rev-vdW-DF2 gives Sb4Se3Te3 (C2/m) a volume of 30 Å³ per atom.
PBEsol predicts that In2GaAlSb4 (R3m) (+2% biaxial strain parallel to (0001)) has a volume of 33 Å³ per atom.
PBE+U predicts that Sr2Fe2Ni5F18 (P-1) has a volume of 13 Å³ per atom.
PBEsol predicts that AuAlO3 (C2/c) has a volume of 11 Å³ per atom.
PBEsol predicts that B2NAs (P3m1) has a volume of 10 Å³ per atom.
PBE gives beta-tin(II) telluride (at 1.5 GPa) a volume of 32 Å³ per atom. Experiment gives SnTe (Fm-3m) at ambient pressure a volume of 31.11 Å³/atom (diffraction).
AM05 predicts that CsTlSnF6 (P3m1) has a volume of 21 Å³ per atom.
PET-OMat-S (machine-learned potential) gives lithium hexachloroniobate (LiNbCl6) (R-3) a volume of 26 Å³ per atom.
optB88-vdW predicts that MgZn5O6 (R3) has a volume of 12 Å³ per atom.
PBEsol gives La2CoZrO6 (P4/mmm) a volume of 13 Å³ per atom.
SevenNet-0 (machine-learned potential) gives BaGd (Pm-3m) (+1% biaxial strain parallel to (001)) a volume of 45 Å³ per atom.
PBEsol predicts that wurtzite indium arsenide has a volume of 28 Å³ per atom. Measurements on InAs (F-43m) find a volume of 27.79 Å³/atom (diffraction).
PBE gives Pd2Ni2SnSi3 (Pm) a volume of 15 Å³ per atom.
optB88-vdW predicts that gallium selenide (GaSe) (Fm-3m) has a volume of 22 Å³ per atom. Experimentally, GaSe (P63/mmc) has a volume of 24.13 Å³/atom (diffraction).
GFN1-xTB (tight binding) gives InB5As6 (Amm2) (remark: doubtful: it relaxed to a cell whose proportions differ from the given one's by over 8%) a volume of 17 Å³ per atom.
PET-MAD-S 1.6+D3(BJ) (machine-learned potential) predicts that W3MoS2Se6 (Pm) has a volume of 20 Å³ per atom.
CHGNet 0.3.0 (machine-learned potential) predicts that fluorite titanium dioxide (at 7.5 GPa) has a volume of 9 Å³ per atom. In the lab, TiO2 (P42/mnm) at ambient pressure shows a volume of 10.40 Å³/atom (diffraction).
PET-OMAD-S (machine-learned potential) gives Al2AsSb (P4/mmm) a volume of 21 Å³ per atom.
PET-OMat-S+D3(BJ) (machine-learned potential) gives Ba2SnTiO6 (Fm-3m) (+1% biaxial strain parallel to (001)) a volume of 14 Å³ per atom.
MACE-MPA-0 (machine-learned potential) predicts that SiGe (C2/c) (at 0.5 GPa) has a volume of 22 Å³ per atom.
PET-OMat-S (machine-learned potential) predicts that tin dioxide (SnO2) (I4/m) (+1.6% axial strain in the [001] direction) has a volume of 16 Å³ per atom. Experiment gives unstrained SnO2 (P42/mnm) a volume of 11.92 Å³/atom (diffraction).
PBE gives potassium metathioborate (KBS2) (R3m) a volume of 20 Å³ per atom. Experiment gives KBS2 (R-3c) a volume of 24.41 Å³/atom (diffraction).
PBE predicts that HfZrO4 (Pc) (+1% uniaxial strain along [100]) has a volume of 12 Å³ per atom.
SCAN predicts that SnSi7 (P3m1) (+1.2% axial strain in the [0001] direction) has a volume of 22 Å³ per atom.